DFT results

[r2SCAN+D4] C15 GdAl2: aggregate shear modulus = 70.4 GPa, isotropic modulus of elasticity E = 165 GPa, polycrystalline Poisson's ratio ν = 0.171, elastic constant C11 = 182 GPa, elastic constant C12 = 34.5 GPa, elastic constant C13 = 34.5 GPa [experiment: C11 = 161 GPa, C12 = 34.92 GPa (4 K, measured elastic constants)]
[LDA] Zr2SnC MAX phase [P63/mmc]: aggregate shear modulus = 89.9 GPa, isotropic modulus of elasticity E = 224 GPa, polycrystalline Poisson's ratio ν = 0.247, elastic constant C11 = 253 GPa, elastic constant C12 = 73.4 GPa, elastic constant C13 = 105 GPa [experiment: Young's modulus = 178 GPa (211 MAX phase)]
[SCAN] strontianite (SrCO3) [Pnma]: aggregate shear modulus = 35.7 GPa, isotropic modulus of elasticity E = 90.8 GPa, polycrystalline Poisson's ratio ν = 0.272, elastic constant C11 = 71.5 GPa, elastic constant C12 = 36.9 GPa, elastic constant C13 = 44.2 GPa [experiment: shear modulus = 32 GPa (strontianite (aragonite type), single crystal, 298 K, from single-crystal stiffnesses, Brillouin spectroscopy)]
[r2SCAN+D3] α-CuInSe2: aggregate shear modulus = 23.3 GPa, isotropic modulus of elasticity E = 62.3 GPa, polycrystalline Poisson's ratio ν = 0.339, elastic constant C11 = 82.2 GPa, elastic constant C12 = 55.1 GPa, elastic constant C13 = 55.4 GPa [experiment: shear modulus = 21.81 GPa (polycrystal, 295 K, from pulse-echo speeds of sound), Young's modulus = 68.8 GPa (chalcopyrite, ultrasound), Poisson's ratio = 0.35 (polycrystal, 295 K, from pulse-echo speeds of sound)]
[r2SCAN0] hcp Sc [P63/mmc, No. 194]: aggregate shear modulus = 46.0 GPa, isotropic modulus of elasticity E = 111 GPa, polycrystalline Poisson's ratio ν = 0.202, elastic constant C11 = 126 GPa, elastic constant C12 = 44.0 GPa, elastic constant C13 = 16.6 GPa [experiment: shear modulus = 29.4 GPa (298 K), Young's modulus = 74.4 GPa (hexagonal), Poisson's ratio = 0.279 (α), C11 = 98.1 GPa (α, close-packed hexagonal, single crystal, 300 K), C12 = 39.7 GPa (single crystal), C13 = 29.4 GPa (295 K, measured values compiled by Hearmon)]
[HSE] ReB4 (rhenium boride) [P63/mmc, No. 194]: aggregate shear modulus = 255 GPa, isotropic modulus of elasticity E = 610 GPa, polycrystalline Poisson's ratio ν = 0.197, elastic constant C11 = 628 GPa, elastic constant C12 = 135 GPa, elastic constant C13 = 121 GPa
[optB86b-vdW] TbN (terbium nitride) [Fm-3m, No. 225]: aggregate shear modulus = 127 GPa, isotropic modulus of elasticity E = 305 GPa, polycrystalline Poisson's ratio ν = 0.200, elastic constant C11 = 358 GPa, elastic constant C12 = 75.3 GPa, elastic constant C13 = 75.3 GPa
[PBE+D3] FeOCl [Pmmn, No. 59] (remark: D3 may have made this false): aggregate shear modulus = 21.6 GPa, isotropic modulus of elasticity E = 53.9 GPa, polycrystalline Poisson's ratio ν = 0.246, elastic constant C11 = 122 GPa, elastic constant C12 = 51.2 GPa, elastic constant C13 = 11.9 GPa
[revPBE+D3] dreyerite (BiVO4): aggregate shear modulus = 34.1 GPa, isotropic modulus of elasticity E = 93.3 GPa, polycrystalline Poisson's ratio ν = 0.367, elastic constant C11 = 200 GPa, elastic constant C12 = 39.3 GPa, elastic constant C13 = 83.6 GPa
[PBE+D3] Ti3AlC2 (titanium aluminum carbide) [P63/mmc, No. 194]: aggregate shear modulus = 139 GPa, isotropic modulus of elasticity E = 328 GPa, polycrystalline Poisson's ratio ν = 0.181, elastic constant C11 = 378 GPa, elastic constant C12 = 80.7 GPa, elastic constant C13 = 76.8 GPa [experiment: shear modulus = 124 GPa (295 K, pulse-echo ultrasound), Young's modulus = 297 GPa, Poisson's ratio = 0.2]
[GGA-PBEsol] rutile FeF2 [P42/mnm, No. 136]: aggregate shear modulus = 38.5 GPa, isotropic modulus of elasticity E = 103 GPa, polycrystalline Poisson's ratio ν = 0.340, elastic constant C11 = 170 GPa, elastic constant C12 = 68.4 GPa, elastic constant C13 = 75.2 GPa [experiment: C11 = 126.5 GPa (1.5 K), C12 = 98.7 GPa (at 1.5 K), C13 = 93.04 GPa (1.5 K)]
[HSE06+D3] chalcopyrite CuGaS2: aggregate shear modulus = 37.9 GPa, isotropic modulus of elasticity E = 99.6 GPa, polycrystalline Poisson's ratio ν = 0.315, elastic constant C11 = 119 GPa, elastic constant C12 = 72.8 GPa, elastic constant C13 = 75.1 GPa
[rVV10] Cs2W3O9(TeO3) [P63, No. 173]: aggregate shear modulus = 31.6 GPa, isotropic modulus of elasticity E = 80.6 GPa, polycrystalline Poisson's ratio ν = 0.277, elastic constant C11 = 155 GPa, elastic constant C12 = 60.5 GPa, elastic constant C13 = 32.8 GPa
[HSE06+D3] half-Heusler HfCoSb [F-43m]: aggregate shear modulus = 106 GPa, isotropic modulus of elasticity E = 264 GPa, polycrystalline Poisson's ratio ν = 0.248, elastic constant C11 = 346 GPa, elastic constant C12 = 88.7 GPa, elastic constant C13 = 88.7 GPa [experiment: Young's modulus = 192 GPa (half-Heusler, polycrystal, spark plasma sintered, PEM)]
[r2SCANh] GaN (gallium nitride): aggregate shear modulus = 117 GPa, isotropic modulus of elasticity E = 296 GPa, polycrystalline Poisson's ratio ν = 0.258, elastic constant C11 = 375 GPa, elastic constant C12 = 138 GPa, elastic constant C13 = 99.9 GPa [experiment: shear modulus = 120 GPa (isotropic average), Young's modulus = 305 GPa (hexagonal, Voigt average of measured single-crystal stiffnesses), Poisson's ratio = 0.255 (isotropic average of measured elastic constants), C11 = 390 GPa (single crystal, 300 K), C12 = 145 GPa (wurtzite), C13 = 106 GPa (wurtzite)]
[vdW-DF-cx] HfGeO4 [I41/a, No. 88]: aggregate shear modulus = 99.0 GPa, isotropic modulus of elasticity E = 260 GPa, polycrystalline Poisson's ratio ν = 0.315, elastic constant C11 = 429 GPa, elastic constant C12 = 178 GPa, elastic constant C13 = 142 GPa
[r2SCAN+D4] fluorite-type SrCl2 [Fm-3m]: aggregate shear modulus = 15.4 GPa, isotropic modulus of elasticity E = 40.8 GPa, polycrystalline Poisson's ratio ν = 0.325, elastic constant C11 = 75.9 GPa, elastic constant C12 = 20.2 GPa, elastic constant C13 = 20.2 GPa [experiment: shear modulus = 14.41 GPa (fluorite, single crystal, 298 K, isotropic Hill average from single-crystal elastic constants, Brillouin scattering), Poisson's ratio = 0.313 (fluorite, single crystal, 300 K, isotropic Hill average from single-crystal elastic constants, ultrasonic pulse), C11 = 70.2 GPa, C12 = 16.4 GPa (195 K, ultrasonic pulse echo)]
[revPBE+D3] pyrochlore Y2Ti2O7: aggregate shear modulus = 103 GPa, isotropic modulus of elasticity E = 262 GPa, polycrystalline Poisson's ratio ν = 0.270, elastic constant C11 = 339 GPa, elastic constant C12 = 115 GPa, elastic constant C13 = 115 GPa [experiment: C11 = 329.5 GPa (single crystal, resonant ultrasound spectroscopy)]
[r2SCAN+rVV10] RbCaF3 (rubidium calcium fluoride) [Pm-3m, No. 221]: aggregate shear modulus = 30.8 GPa, isotropic modulus of elasticity E = 78.4 GPa, polycrystalline Poisson's ratio ν = 0.274, elastic constant C11 = 129 GPa, elastic constant C12 = 22.3 GPa, elastic constant C13 = 22.3 GPa [experiment: shear modulus = 27.28 GPa (cubic perovskite, 298 K, Hill average of measured single-crystal elastic constants, ultrasonic pulse), Poisson's ratio = 0.27 (cubic perovskite, 298 K, Hill average of measured single-crystal elastic constants, ultrasonic pulse)]
[r²SCAN] goslarite (ZnSO4·7H2O): aggregate shear modulus = 11.7 GPa, isotropic modulus of elasticity E = 30.7 GPa, polycrystalline Poisson's ratio ν = 0.317, elastic constant C11 = 41.6 GPa, elastic constant C13 = 22.5 GPa, elastic constant C33 = 36.5 GPa
[r2SCAN+rVV10] zinc-blende InAs [F-43m]: aggregate shear modulus = 28.6 GPa, isotropic modulus of elasticity E = 74.0 GPa, polycrystalline Poisson's ratio ν = 0.295, elastic constant C11 = 84.5 GPa, elastic constant C12 = 47.8 GPa, elastic constant C13 = 47.8 GPa [experiment: shear modulus = 30.5 GPa (isotropic average), Young's modulus = 74 GPa, Poisson's ratio = 0.28 (polycrystal), C11 = 83 GPa (cubic, single crystal, 298 K, adiabatic), C12 = 45.26 GPa (single crystal, 293 K)]
[revPBE+D3] ZrB12 [Fm-3m]: aggregate shear modulus = 217 GPa, isotropic modulus of elasticity E = 503 GPa, polycrystalline Poisson's ratio ν = 0.157, elastic constant C11 = 455 GPa, elastic constant C12 = 139 GPa, elastic constant C13 = 139 GPa [experiment: C11 = 443 GPa (low-temperature measurement), C12 = 129 GPa (low-temperature measurement)]
[HSEsol] NiSO4·H2O [C2/c]: aggregate shear modulus = 37.9 GPa, isotropic modulus of elasticity E = 96.6 GPa, polycrystalline Poisson's ratio ν = 0.274, elastic constant C11 = 180 GPa, elastic constant C12 = 75.1 GPa, elastic constant C13 = 41.9 GPa
[HSEsol] Bi12SiO20 [I23, No. 197]: aggregate shear modulus = 33.9 GPa, isotropic modulus of elasticity E = 87.0 GPa, polycrystalline Poisson's ratio ν = 0.284, elastic constant C11 = 139 GPa, elastic constant C12 = 31.5 GPa, elastic constant C13 = 31.5 GPa [experiment: shear modulus = 33 GPa, Young's modulus = 84 GPa, Poisson's ratio = 0.28, C11 = 129.8 GPa (cubic, single crystal, 298 K), C12 = 30.2 GPa]
[vdW-DF2] InSb (indium antimonide): aggregate shear modulus = 15.6 GPa, isotropic modulus of elasticity E = 39.5 GPa, polycrystalline Poisson's ratio ν = 0.265, elastic constant C11 = 41.7 GPa, elastic constant C12 = 21.1 GPa, elastic constant C13 = 21.1 GPa [experiment: shear modulus = 22.1 GPa (isotropic average of measured elastic constants), Young's modulus = 61.9 GPa (zincblende, isotropic polycrystal average), Poisson's ratio = 0.27 (sphalerite), C11 = 64.7 GPa (cubic), C12 = 37.35 GPa (zincblende, 298 K)]
[optB86b-vdW] V2AlC MAX phase [P63/mmc, No. 194]: aggregate shear modulus = 135 GPa, isotropic modulus of elasticity E = 324 GPa, polycrystalline Poisson's ratio ν = 0.197, elastic constant C11 = 344 GPa, elastic constant C12 = 76.4 GPa, elastic constant C13 = 108 GPa [experiment: shear modulus = 116 GPa, Young's modulus = 283 GPa (211 MAX phase), Poisson's ratio = 0.2 (211 MAX phase)]
[vdW-DF2] pyrochlore La2Zr2O7: aggregate shear modulus = 79.8 GPa, isotropic modulus of elasticity E = 203 GPa, polycrystalline Poisson's ratio ν = 0.271, elastic constant C11 = 250 GPa, elastic constant C12 = 96.3 GPa, elastic constant C13 = 96.3 GPa [experiment: shear modulus = 94.2 GPa (pyrochlore, ceramic, 298 K, fully dense value, ultrasonic pulse-echo), Young's modulus = 238.8 GPa (pyrochlore, ceramic, 298 K, fully dense value, ultrasonic pulse-echo), Poisson's ratio = 0.28]
[revPBE] diopside (CaMgSi2O6) [C2/c, No. 15]: aggregate shear modulus = 58.5 GPa, isotropic modulus of elasticity E = 144 GPa, polycrystalline Poisson's ratio ν = 0.228, elastic constant C11 = 164 GPa, elastic constant C12 = 52.5 GPa, elastic constant C13 = 44.1 GPa [experiment: shear modulus = 64.9 GPa (diopside, single crystal, 298 K, isotropic aggregate value), Young's modulus = 160.3 GPa (diopside, isotropic mean value for mineral), Poisson's ratio = 0.26 (diopside)]
[SCAN] scheelite-type PbMoO4: aggregate shear modulus = 25.6 GPa, isotropic modulus of elasticity E = 68.4 GPa, polycrystalline Poisson's ratio ν = 0.338, elastic constant C11 = 99.1 GPa, elastic constant C12 = 63.4 GPa, elastic constant C13 = 52.3 GPa [experiment: shear modulus = 24 GPa, Young's modulus = 66 GPa, Poisson's ratio = 0.348 (298 K, Hill average from single-crystal elastic constants, ultrasonic pulse), C11 = 107.2 GPa (single crystal), C12 = 68 GPa (ultrasound velocities), C13 = 52.8 GPa (single crystal)]
[r2SCAN+D3] c-BN: aggregate shear modulus = 409 GPa, isotropic modulus of elasticity E = 913 GPa, polycrystalline Poisson's ratio ν = 0.116, elastic constant C11 = 831 GPa, elastic constant C12 = 179 GPa, elastic constant C13 = 179 GPa [experiment: shear modulus = 405 GPa (cubic, polycrystal, 298 K), Young's modulus = 850 GPa (cubic, ceramic, 298 K), Poisson's ratio = 0.15 (cubic), C11 = 820 GPa (cubic, 298 K), C12 = 190 GPa (cubic, 298 K)]
[r²SCAN] PbBrF [P4/nmm]: aggregate shear modulus = 17.1 GPa, isotropic modulus of elasticity E = 44.7 GPa, polycrystalline Poisson's ratio ν = 0.306, elastic constant C11 = 78.0 GPa, elastic constant C12 = 39.2 GPa, elastic constant C13 = 32.4 GPa
[BEEF-vdW] TmPO4 [I41/amd]: aggregate shear modulus = 67.5 GPa, isotropic modulus of elasticity E = 174 GPa, polycrystalline Poisson's ratio ν = 0.293, elastic constant C11 = 258 GPa, elastic constant C12 = 25.8 GPa, elastic constant C13 = 93.7 GPa [experiment: Young's modulus = 162 GPa (polycrystal, 98% dense), Poisson's ratio = 0.303 (polycrystal, 98% dense)]